DFT results

| Formula | Space group | System | Functional | Remark | Result | lab value |
|---|---|---|---|---|---|---|
| corundum-type indium sesquioxide | R-3c | (0001) in-plane biaxial strain of +2% | HSE06@PBE | - | calculated band gap 2.15 eV | unstrained In2O3 (corundum (α), R-3c): optical gap = 3.7 eV |
| TiGe2 | I4/mmm | - | optB88-vdW | - | electronic DOS in a window of about ±0.2 eV centered on the Fermi energy 0.956 states/eV per atom; mean Fermi velocity ⟨v_F⟩ 4.146 10⁵ m/s; relative energy vs. the Fddd polymorph 168.2 meV atom⁻¹ | - |
| ZrWS4 | - | two-dimensional crystal | MS2 | doubtful: it includes the strain energy of another functional's geometry | enthalpy of formation -1.05 eV atom⁻¹ | - |
| titanium monosilicide | Cmmm | uniaxially strained by -0.8% along [001] | PET-MAD-S 1.6 (machine-learned potential) | - | average volume per atom 14.5 Å³ per atom | - |
| Ti4Si3Ge | P2/m | - | PBEsol | - | average volume per atom 14.7 Å³ per atom | - |
| cubic tripotassium antimonide | - | pressure: 0.5 GPa | MACE-MPA-0 (machine-learned potential) | - | lowest zone-center optical phonon frequency (negative if imaginary) 73.35 1/cm | - |
| AlRuLa2O6 | P4/mmm | - | PBE | - | elastic stiffness constant C33 375.2 GPa; elastic stiffness constant C44 51.94 GPa; ν_VRH 0.330; polycrystalline P-wave velocity 6.423 km/s; polycrystalline shear wave velocity 3.235 km/s; θ_D^el 474.6 K | - |
| silicon dioxide | Fddd | uniaxially strained by +1.2% along [001] | PBEsol | - | a-axis lattice constant 4.715 Å; lattice parameter b 9.439 Å; unit-cell edge length c 14.98 Å; density 2.395 g/cm^3; ⟨d_NN⟩ 1.617 Å; minimum distance from O to its nearest neighbors 1.612 Å | unstrained SiO2 (amorphous, fused quartz fiber): density = 2.2 g/cm³ |
| Ti3SrBa2O9 | Cm | (001) in-plane biaxial strain of +1% | PBE+U | - | calculated smallest direct gap 2.234 eV | - |
| NbTaSb2 | P1 | Cm ordering | PBE | doubtful: it includes the strain energy of another functional's geometry | energy relative to the ordered Pc structure 0.492 meV atom⁻¹ | - |
| AlInO3 | R32 | - | HSE06 | - | calculated band gap 4.21 eV | - |
| A-type lutetium(III) oxide | P-3m1 | - | PBE | - | average volume per atom 13.0 Å³ per atom | Lu2O3 (I213): volume = 13.94 Å³/atom (diffraction) |
| SnSi2O6 | C2 | - | SevenNet-l3i5 (machine-learned potential) | - | enthalpy of formation -2.29 eV atom⁻¹ | - |
| HfAl2SrO6 | I-42m | in the BaAl2HfO6 lattice | PBEsol | - | conduction-band effective mass 1.27 m_0 | - |
| GeBiSb3Te7 | P3m1 | - | rev-vdW-DF2 | - | enthalpy of formation -0.14 eV atom⁻¹ | - |
| Sn2Si3Ge5 | I-4m2 | - | PET-MAD-S 1.6 (machine-learned potential) | - | elastic stiffness constant C44 43.49 GPa | - |
| HfMgK2O4 | C2/m | - | WC | - | conduction-band effective mass 0.75 m_0 | - |
| NbTaO5 | Pmc2_1 | (001) in-plane biaxial strain of -1.5% | PBEsol | - | average volume per atom 16.8 Å³ per atom | - |
| CaAl2Si2-type Cd2BaAs2 | P-3m1 | - | WC | doubtful: the gap is so narrow that the bands may be crossed or inverted | calculated smallest direct gap 0.068 eV | band gap = 0.73 eV (powder, photoluminescence) |
| ScNbN2I2 | P-6m2 | - | rSCAN | - | average volume per atom 20.7 Å³ per atom | - |
| ScInAlN3 | P3m1 | - | PBEsol | - | lowest zone-center optical phonon frequency (negative if imaginary) 131.9 1/cm; ⟨ε_∞⟩ 8.220; long-wavelength index of refraction (isotropic average) 2.867; birefringence (n_e − n_o) -0.007 | - |
| HfTi2CN2 | Imm2 | uniaxially strained by +0.5% along [100] | LDA (VWN) | - | electronic DOS in a window of about ±0.2 eV centered on the Fermi energy 0.364 states/eV per atom | - |
| GeSSe | - | sheet, +2% biaxial strain in its plane | HSE06+D3(BJ) | - | calculated smallest direct gap 1.450 eV | - |
| TaZrBa2O6 | P4/mmm | - | PBEsol | - | electronic DOS in a window of about ±0.2 eV centered on the Fermi energy 0.211 states/eV per atom | - |